First-principles data

high-pressure hexagonal CLi2O3, Mg_Li, 1 out of 12 by DFT (r2SCAN) => lattice constant a 4.599 Å, lattice constant c 5.255 Å, mean distance from the doped site to its 6 nearest neighbours 2.085 Å, change in volume per atom -0.244 %
orthorhombic AuHfZn4 (#65) by DFT (r2SCAN) => lattice constant a 4.303 Å, lattice constant b 7.456 Å, lattice constant c 5.898 Å, density 11.18 g/cm³, mean distance to the nearest neighbour 2.619 Å, mean distance from Au to its 14 nearest neighbours 2.899 Å
monoclinic Bi4Se3 (#12) by rev-vdW-DF2 => lattice constant a 7.438 Å, lattice constant b 4.306 Å, lattice constant c 13.64 Å, density 8.297 g/cm³, mean distance to the nearest neighbour 2.975 Å, mean distance from Se to its 3 nearest neighbours 2.976 Å
tetragonal AgCrTi2 (#123) by DFT (r2SCAN) => lattice constant a 3.056 Å, lattice constant c 6.613 Å, density 6.872 g/cm³, mean distance to the nearest neighbour 2.652 Å, shortest distance between two atoms 2.576 Å
A15 Cr3Ge by DFT (r2SCAN) => lattice constant a 4.547 Å [measured: a = 4.623 Å (β-W type)]
Ti3Nb13 (Amm2), Sc substituting for Nb (site 3 of 7), 1 in 26 by DFT (r2SCAN) => lattice constant a 6.609 Å, lattice constant b 9.374 Å, lattice constant c 9.271 Å, mean distance from the doped site to its 8 nearest neighbours 2.924 Å, change in volume per atom 0.558 %
LaGa6 (P4/nbm) by DFT-PBEsol => lattice constant a 5.974 Å, lattice constant c 7.679 Å, density 6.752 g/cm³, mean distance to the nearest neighbour 2.582 Å, shortest distance between two atoms 2.485 Å [measured: a = 6.104, c = 7.705 Å (X-ray diffraction)]
InSiTe3 (P-31m), Au on the Te site, 1-in-18 replacement by r2SCAN+rVV10 => lattice constant a 7.035 Å, lattice constant c 7.140 Å, mean distance from the doped site to its nearest neighbour 2.377 Å, change in volume per atom -1.935 %
monoclinic Cd4Se3Te (#6) by DFT (r2SCAN) => lattice constant a 7.206 Å, lattice constant b 4.416 Å, lattice constant c 7.639 Å
gamma-Nb4N3 (I4/mmm), Ca substituting for Nb (5-fold site), 1 in 20 by DFT (r2SCAN) => lattice constant a 4.418 Å, lattice constant c 8.631 Å, mean distance from the doped site to its 5 nearest neighbours 2.291 Å, change in volume per atom 1.198 %
NiAs-type ScTe, Pb_Sc, 1 out of 24 by DFT (r2SCAN) => lattice constant a 4.177 Å, lattice constant c 6.916 Å, mean distance from the doped site to its 6 nearest neighbours 3.122 Å, change in volume per atom 1.660 %
monoclinic Mg2O7V2 (#12) by hybrid DFT (HSE06) => lattice constant a 6.435 Å, lattice constant b 8.593 Å, lattice constant c 4.923 Å, density 3.287 g/cm³, mean distance to the nearest neighbour 1.762 Å, β of the conventional cell 103.1 ° [measured: Mg2O7V2 (triclinic, P-1): density = 3.1 g/cm³]
orthorhombic As3Ga5Te3 (#25), Ge_Ga (next to 3 As and 1 Te), 1 out of 15 by DFT (r2SCAN) => lattice constant a 4.108 Å, lattice constant b 12.30 Å, lattice constant c 5.833 Å, mean distance from the doped site to its 4 nearest neighbours 2.588 Å, change in volume per atom 0.863 %
Ti4MoCu3 (P4/mmm), Mn substituting for Mo, 1 in 4 by DFT (r2SCAN) (remark: doubtful) => lattice constant a 3.109 Å, lattice constant c 12.08 Å, mean distance from the doped site to its 8 nearest neighbours 2.626 Å, change in volume per atom -1.082 %
monoclinic Hf2O8TiW (#5), N_O (next to 2 Hf and 1 W), 1 out of 24 by DFT (r2SCAN) => lattice constant a 5.561 Å, lattice constant b 10.14 Å, lattice constant c 5.560 Å, mean distance from the doped site to its 3 nearest neighbours 2.000 Å, change in volume per atom -0.093 %
orthorhombic AlGa3Y4 (#25) by DFT (r2SCAN) => lattice constant a 4.079 Å, lattice constant b 4.361 Å, lattice constant c 10.91 Å